Computed values

formula; symmetry; system; method; remark; electron affinity (EA) [eV]; observed
La₂ZnPtO₆; R-3, No. 148; (11-20) slab, 5.7 Å film; DFT-PBEsol; -; 5.15; -
RbLiWO4; I-4; (100) surface, 5.8 Å film; DFT-r2SCAN; -; 1.34; -
RbSbF₃Br; P-1, No. 2; (010) slab, 13.6 Å film; SOGGA; -; 2.08; -
SrZnO2; Pna21; (100) surface, 9.4 Å film; HISS; -; 1.05; -
La₂PbI₂; R-3m, No. 166; two-dimensional crystal, 1 layer; HSEsol; -; 4.07; -
Cs₂TeCl₄Br₂; I4/mmm, No. 139; (100) slab, 11.3 Å film; rev-vdW-DF2; -; 4.50; -
ordered Cd₀.₆Zn₀.₄S; Imm2, No. 44; (100) slab, 7.9 Å film; HSE12s; -; 3.74; -
PdGeSe₄; P2/m, No. 10; two-dimensional crystal, 2 layers; DFT (LDA); -; 5.49; -
CmCl3; P63/m; (10-10) surface, 12.7 Å film; HSE12; -; 3.02; -
MgZn₂S₂Se; Imm2, No. 44; (100) slab, 9.7 Å film; r2SCAN+D3(BJ); -; 3.23; -
KLaS₂; R-3m, No. 166; (11-20) slab, 10.6 Å film; TASK; -; 0.90; -
Cs2TlSb; P21/m; (010) surface, 7.1 Å film; DFT-HSE06; -; 1.67; -
AgSbTe2; Fd-3m; (110) surface, 6.0 Å film; DFT-HSE06; -; 3.72; -
Ca₂CdI₆; C2/m, No. 12; two-dimensional crystal, 3 layers; r2SCAN+D3(BJ); -; 3.75; -
RbSrCl2Br; P4/mbm; (101) surface, 4.7 Å film; DFT-r2SCAN; -; 2.10; -
ordered InP₀.₈Sb₀.₂; -; (010) slab, about 11 Å thick ({110} on the underlying cubic axes); TASK; -; 3.56; -
Gd2S3-type Sc₂O₃; -; (100) slab, 5.6 Å film; r2SCAN+rVV10; -; 3.09; -
ScSe₂; P-1, No. 2; two-dimensional crystal, 2 layers; r2SCAN+D3(BJ); -; 4.74; -
Zn2SnSiAs4; I-42m; (100) surface, 14.2 Å film; DFT-PBEsol; -; 4.80; -
Cu₂CoBr₄; I-42m, No. 121; (101) slab, 4.9 Å film; DFT-r2SCAN; -; 4.45; -
AgAuAl₂O₄; P-6m2, No. 187; (11-20) slab, 7.2 Å film; DFT-r2SCAN; -; 3.66; -
MgMn2F6; R-3; (0001) surface, 10.1 Å film; DFT-HSE06; -; 2.71; -
ZrSe₂; Pca2₁, No. 29; (100) slab, 10.0 Å film; DFT-r2SCAN; -; 3.24; ZrSe2 (P-3m1): electron affinity 5.02 eV ((001) face, photoemission threshold minus known band gap)
Hf₃Ti₂S₄Se₆; -; two-dimensional crystal; DFT-HSE06; doubtful; 5.14; -